{"compound": "tetragonal MnZnCu₂Te₄ (manganese zinc copper telluride)", "space_group": "#111", "method": "PET-OMat-S (machine-learned potential)", "remark": "not the ground state", "formation energy per atom [eV per atom]": -0.2}
{"compound": "tetragonal intermetallic ZrVMoGa₄", "space_group": "#119", "method": "PET-OMAD-S (machine-learned potential)", "formation energy per atom [eV per atom]": -0.4}
{"compound": "trigonal WMo₂Se₂Te₄", "space_group": "#156", "method": "BEEF-vdW", "formation energy per atom [eV per atom]": -0.3}
{"compound": "orthorhombic intermetallic CeNi", "space_group": "#63", "method": "MACE-MPA-0 (machine-learned potential)", "remark": "doubtful: it relaxed to a cell whose proportions differ from the given one's by over 8%", "formation energy per atom [eV per atom]": -0.3, "observed": "formation enthalpy -60.6 kJ/mol (powder, high-temperature direct synthesis calorimetry)"}